Calculated properties

Sb2Se2Te (space group R-3m), Nb at the Sb position (NbSb), substituted fraction x = 1/14 / DD-r²SCANH (remark: doubtful) / theoretical widest gap near the Fermi level 0.409 eV / theoretical gap between filled and empty levels 0.409 eV
CsAlCl4 (cesium aluminum chloride) (space group Pnma), neutral vacancy on the Cl sublattice (VCl) (site 1 of 3), periodic cell with 24 atoms / LDA / theoretical widest gap near the Fermi level 2.922 eV / theoretical gap between filled and empty levels 0.847 eV
Hf3PtS8 (space group C2/m) / r2SCAN / theoretical widest gap near the Fermi level 1.338 eV / theoretical gap between filled and empty levels 1.338 eV
Ge5Si7 (space group Pm), C substituting for Ge (site 1 of 5), 1 in 10 / r2SCAN / theoretical widest gap near the Fermi level 0.375 eV / theoretical gap between filled and empty levels 0.375 eV
InP (indium(III) phosphide) / HSE06 / theoretical widest gap near the Fermi level 1.376 eV / theoretical gap between filled and empty levels 1.376 eV; vs expt.: band gap 1.42 eV (zincblende)
Be2SnSiAs4 (space group I-4), Bi at the As position (BiAs), x_Bi = 12.5% / GW (G₀W₀@r²SCAN) / theoretical widest gap near the Fermi level 0.912 eV / theoretical gap between filled and empty levels 0.912 eV
ordered AlP0.5Sb0.5 (space group Cm) / PBEsol / theoretical widest gap near the Fermi level 0.673 eV / theoretical gap between filled and empty levels 0.673 eV
ordered CdSe0.2Te0.8 (space group I-4m2), As at the Te position (AsTe) (site 2 of 2), substituted fraction x = 1/12 / r2SCAN / theoretical widest gap near the Fermi level 0.982 eV / theoretical gap between filled and empty levels 0.000 eV; vs expt.: undoped CdSe0.2Te0.8 (alloy, F-43m): band gap 1.43 eV (photoluminescence)
ordered PbS0.6Se0.4 (space group C2/m) / HSE06 / theoretical widest gap near the Fermi level 0.824 eV / theoretical gap between filled and empty levels 0.824 eV
Ta3N5 (space group Cmcm) / PBEsol / theoretical widest gap near the Fermi level 1.145 eV / theoretical gap between filled and empty levels 1.145 eV
Sc4InGaN6 (space group Pmm2), neutral vacancy on the N sublattice (VN) (site 5 of 6), periodic cell with 24 atoms / HSE06 / theoretical widest gap near the Fermi level 0.822 eV / theoretical gap between filled and empty levels 0.000 eV
MgTl2SiSe4 (space group I-42m), As at the Se position (AsSe), substituted fraction x = 1/16 / PBEsol / theoretical widest gap near the Fermi level 0.256 eV / theoretical gap between filled and empty levels 0.000 eV
Pd2OCl2 (space group I41/amd), neutral Pd vacancy, 30-atom cell / PBE0 (remark: doubtful) / theoretical widest gap near the Fermi level 1.221 eV
RuAl2 (space group Fddd), Mn substituting for Ru, 1 in 16 / r2SCAN / theoretical widest gap near the Fermi level 0.218 eV / theoretical gap between filled and empty levels 0.000 eV; vs expt.: undoped RuAl2 (Fddd): band gap 0.3 eV (polycrystal, 95% dense, Arrhenius fit of resistivity above 500 K)
MnAlSi (space group Pnma), Ga at the Al position (GaAl), substituted fraction x = 1/8 / DD-PBE0+SOC / theoretical widest gap near the Fermi level 0.872 eV / theoretical gap between filled and empty levels 0.872 eV
MnBiAsO5 (space group P-1), Ni at the Mn position (NiMn), substituted fraction x = 1/4 / GW (G₀W₀@r²SCAN) / theoretical widest gap near the Fermi level 3.735 eV / theoretical gap between filled and empty levels 3.735 eV
GaAl5P3Sb3 (space group Pm), In substituting for Al (site 4 of 5), 1 in 20 / OFR2 / theoretical widest gap near the Fermi level 0.680 eV / theoretical gap between filled and empty levels 0.680 eV
Fr3OI (space group P63/mmc), H at the O position (HO), substituted fraction x = 1/6 / PBEsol / theoretical widest gap near the Fermi level 1.423 eV / theoretical gap between filled and empty levels 0.000 eV
delafossite CuAlO2 (space group R-3m) / HSE06 / theoretical widest gap near the Fermi level 3.522 eV / theoretical gap between filled and empty levels 3.522 eV
MgCd5S2Se4 (space group R3), neutral vacancy on the S sublattice (VS) (next to 4 Cd), periodic cell with 24 atoms / vdW-DF2 / theoretical widest gap near the Fermi level 1.272 eV / theoretical gap between filled and empty levels 1.272 eV
Ga3Al2P2Sb3 (space group Cm), neutral antisite Ga on the Al sublattice (GaAl) (next to 3 P and 1 Sb), periodic cell with 30 atoms / B1WC / theoretical widest gap near the Fermi level 1.263 eV / theoretical gap between filled and empty levels 1.263 eV
KInCl3 (space group R3) / HSE06 / theoretical widest gap near the Fermi level 3.005 eV / theoretical gap between filled and empty levels 3.005 eV
ordered In0.625Al0.375P (space group Cm) / PBEsol / theoretical widest gap near the Fermi level 1.336 eV / theoretical gap between filled and empty levels 1.336 eV
coloradoite (mercuric telluride), Sb at the Hg position (SbHg), substituted fraction x = 1/16 / N12 / theoretical widest gap near the Fermi level 0.214 eV / theoretical gap between filled and empty levels 0.000 eV; vs expt.: undoped HgTe (F-43m): band gap 0 eV (a semimetal, at an unstated temperature)
MgCd2ZnSe4 (space group P-42m), neutral Cd interstitial (Cd_i), periodic cell with 32 atoms / DD-r²SCANH (remark: doubtful) / theoretical widest gap near the Fermi level 1.554 eV
In2Ga6AsSb7 (space group Cm) / r²SCAN0 (remark: doubtful: the k-mesh, or the interpolation on it, may be too coarse) / theoretical widest gap near the Fermi level 0.348 eV / theoretical gap between filled and empty levels 0.348 eV
Na3FeF6 (space group P21/c) / vdW-DF2 (remark: doubtful) / theoretical widest gap near the Fermi level 1.462 eV
Zr2PtS6 (space group P-3m1) / HSE06+D3(BJ) / theoretical widest gap near the Fermi level 1.215 eV / theoretical gap between filled and empty levels 1.215 eV
ScSnF5 (space group C2/c), neutral Sc interstitial (Sc_i), periodic cell with 28 atoms / HISS / theoretical widest gap near the Fermi level 2.367 eV / theoretical gap between filled and empty levels 1.384 eV / net spin moment of the cell 1 μB / largest spin moment on one atom 0.162 μB
NaAg2AlF6 (space group R-3) / DD-r²SCANH / theoretical widest gap near the Fermi level 7.205 eV / theoretical gap between filled and empty levels 7.205 eV
behoite (BeH2O2), Au at the Be position (AuBe), substituted fraction x = 1/8 / PBEsol+SOC / theoretical widest gap near the Fermi level 2.565 eV / theoretical gap between filled and empty levels 0.382 eV
ZnCo2O4 (zinc cobaltite) (space group I41/amd), Ir at the Co position (IrCo), substituted fraction x = 1/8 / HSE06 / theoretical widest gap near the Fermi level 2.171 eV / theoretical gap between filled and empty levels 2.171 eV; vs expt.: ZnCo2O4 (Fd-3m): optical gap 2.26 eV (film, optical transmission)